{"compound": "tetragonal CdZn2SeTe2", "space_group": "I-4m2, no. 119", "method": "PBEsol", "cell volume per atom [Å³ per atom]": 27.9}
{"compound": "cubic TaNiCuAl", "space_group": "F-43m, no. 216", "method": "HSE06", "cell volume per atom [Å³ per atom]": 13.5}
{"compound": "KNaTl2I4", "space_group": "P2/m", "method": "mBEEF", "cell volume per atom [Å³ per atom]": 43.2}
{"compound": "cubic TiNbVW", "space_group": "F-43m, no. 216", "system": "+0.75% biaxial strain in the (001) plane", "method": "vdW-DF3-opt2", "cell volume per atom [Å³ per atom]": 15.8}
{"compound": "hexagonal TiWS2Te2", "space_group": "P-6m2, no. 187", "system": "-1% uniaxial strain along [11-20]", "method": "r2SCAN+rVV10", "cell volume per atom [Å³ per atom]": 22.2}
{"compound": "PdSn2", "space_group": "Fm-3m", "system": "+3% uniaxial strain along [001]", "method": "LDA", "cell volume per atom [Å³ per atom]": 22.0, "experiment": "unstrained PdSn2 (I41/acd): volume = 21.37 Å³/atom (diffraction)"}
{"compound": "NiAs-type aluminium arsenide", "space_group": "P6_3/mmc, no. 194", "method": "PBEsol", "cell volume per atom [Å³ per atom]": 18.0, "experiment": "AlAs (F-43m): volume = 22.67 Å³/atom (diffraction)"}
{"compound": "CuAgIn4", "space_group": "P4/mmm", "method": "r2SCAN", "cell volume per atom [Å³ per atom]": 22.4}
{"compound": "orthorhombic AgAu2PSe4", "space_group": "I222, no. 23", "system": "at 1.5 GPa", "method": "PET-OMat-S (machine-learned potential)", "cell volume per atom [Å³ per atom]": 24.4}
{"compound": "orthorhombic InAlPAs", "space_group": "Pmm2, no. 25", "system": "+0.75% uniaxial strain along [001]", "method": "HSE06", "cell volume per atom [Å³ per atom]": 24.3}
{"compound": "tetragonal MoCoNi2Al2", "space_group": "I4/mmm, no. 139", "method": "SevenNet-l3i5 (machine-learned potential)", "cell volume per atom [Å³ per atom]": 12.5}
{"compound": "Mg4SSeTe2", "space_group": "R3m", "method": "MACE-MPA-0 (machine-learned potential)", "cell volume per atom [Å³ per atom]": 29.7}